{"formula": "zinc-blende GaP", "xc": "GW (G₀W₀@PBE)", "calculated band gap [eV]": 2.20, "expt.": "band gap = 2.27 eV (zincblende, 300 K)"}
{"formula": "rock-salt ITl", "xc": "DFT (LDA)", "calculated E_g^dir [eV]": 1.431, "expt.": "ITl (Cmcm): band gap = 2.79 eV"}
{"formula": "rhombohedral S3SbTl3", "sg": "R3m, #160", "case": "+2.25% axial strain along [11-20] at fixed cross-section", "xc": "DFT-PBEsol", "lowest optical-branch frequency at the BZ center (negative for an imaginary mode) [1/cm]": 29.45}
{"formula": "cubic CuO2", "sg": "Fd-3m, #227", "xc": "DFT-r2SCAN", "net spin moment [μB/atom]": 0.33}
{"formula": "hexagonal Co6MoW", "sg": "P-6m2, #187", "case": "at a pressure of 20 GPa", "xc": "DFT-PBEsol", "net spin moment [μB/atom]": 0.00}
{"formula": "corundum-type Mn2O3", "sg": "R-3c, #167", "xc": "DFT-PBE", "N(E) within ~0.2 eV of E_F [states/eV per atom]": 0.578, "highest spin moment of any atom [μB]": 3.480, "expt.": "Mn2O3 (Pbca): ordered moment = 3.3 μB (for Mn, 2 K, neutron powder diffraction)"}
{"formula": "tetragonal Mo2Si2Zr", "sg": "I4/mmm, #139", "xc": "DFT-PBEsol", "average volume per atom [Å3/atom]": 16.2}
{"formula": "monoclinic Ga3InN6Sc2", "sg": "Pm, #6", "case": "under biaxial strain of +1% in the (001) plane", "xc": "DFT-PBEsol", "distance from gallium to the furthest atom in its first coordination sphere [Å]": 2.228, "(001) out-of-plane strain [%]": -0.467}
{"formula": "trigonal CdTe2Zn", "sg": "P3m1, #156", "xc": "bond-order (force field)", "average volume per atom [Å3/atom]": 30.7}
{"formula": "orthorhombic AlAsIn2Sb2", "sg": "Imm2, #44", "case": "under biaxial strain of +2.4% in the (100) plane", "xc": "DFT-r2SCAN", "unit-cell parameter a [Å]": 4.354, "lattice parameter b [Å]": 13.66, "c-axis length [Å]": 6.405, "volumetric mass density [g/cm³]": 5.014, "avg. NN distance r_NN [Å]": 2.657, "shortest Al–neighbor distance in the first coordination shell [Å]": 2.558}
{"formula": "cubic KNbO3", "sg": "Pm-3m, #221", "case": "under uniaxial strain of -2.4% in the [111] direction", "xc": "PBE0", "calculated E_g^dir [eV]": 4.053}
{"formula": "tetragonal Ba2O6PbSn", "sg": "P4/mmm, #123", "case": "at a pressure of 5 GPa", "xc": "HSEsol", "remark": "doubtful: the step to a band edge, which was taken from another method's bands, may not hold here", "calculated band gap [eV]": 0.92}